Calculations on MnGeO4 (space group C2/m) with r2SCAN+rVV10 yield a magnetic moment of 0.50 Bohr magnetons per atom.

With DFT (PBEsol), we obtain for Cs2SnCl4I2 (space group I4/mmm) a C13 of 9.02 GPa, a C33 of 12.01 GPa, a C44 of 6.34 GPa, a median photon energy hν for optical transitions of 7.167 eV, a Poisson's ratio νH in the Hill approximation of 0.295 and a longitudinal wave speed cL in a polycrystal of 2.106 km/s.

With hybrid DFT (HSE06), we obtain for RbInHf2O6 (space group P4/mmm) a computed energy band gap of 3.02 eV.

With DFT (PBEsol), we obtain for Ga5N2P2As (space group Imm2) (+1% axial strain in the [010] direction) (remark: doubtful) a hole effective mass (harmonic mean over directions) of 0.144 m0.

With vdW-DF-C09, we obtain for Cs2BaIrO4 (space group I-4m2) (remark: not the ground state) a highest spin magnetic moment among all atomic sites of 1.515 Bohr magnetons.

Calculations on W2CoAl3 (space group R-3m) (-3% (0001) biaxial strain) with PET-OMAD-S (machine-learned potential) yield a volume of 12.9 Å³/atom.

Calculations on Zr2Ir2SnAl (space group P-6m2) with DFT (r2SCAN) yield a computed energy band gap of 0.00 eV.

With HSE12, we obtain for ZrBi (space group P213) a volume of 24.0 Å³/atom. When ZrBi (Cmcm) is measured, the volume is 24.80 Å³/atom (293 K, diffraction).